DFT results

cubic RuSi₂ (space group Fm-3m, no. 225) by RPBE => density of states within about 0.2 eV of the Fermi level 0.789 states/eV per atom, mean Fermi velocity 5.362 10⁵ m/s
rhombohedral ordered CoGe₀.₂₅Si₀.₇₅ (space group R3, no. 146) by SCAN => volume 10.7 Å³ per atom
rhombohedral ordered In₀.₅Ga₀.₅As (space group R-3m, no. 166), in the unit cell of InGaSb₂ by LAK (remark: doubtful) => mean Fermi velocity 6.417 10⁵ m/s
2H-Au by EAM (force field) => bulk modulus 166 GPa [measured: Au (Fm-3m): bulk modulus = 166 GPa (approximate)]
tetragonal ScTaO₄ (space group I-4m2, no. 119) by MACE-MPA-0 (machine-learned potential) => shear modulus (Hill average) 55.53 GPa, Young's modulus (Hill average) 149.8 GPa, elastic constant C11 337.2 GPa, elastic constant C12 104.0 GPa, elastic constant C13 116.4 GPa, elastic constant C33 189.5 GPa
rocksalt LaTe by DFT (PBEsol) => volume 32.6 Å³ per atom [measured: volume = 33.22 Å³/atom (diffraction)]
tetragonal TiRuIrAl (space group P4mm, no. 99), +3% axial strain in the [001] direction by DFT (r2SCAN) => uniaxial stress, positive in tension 10.27 GPa
B2NP (space group P3m1) by GW (G0W0@PBE) => calculated smallest direct gap 1.833 eV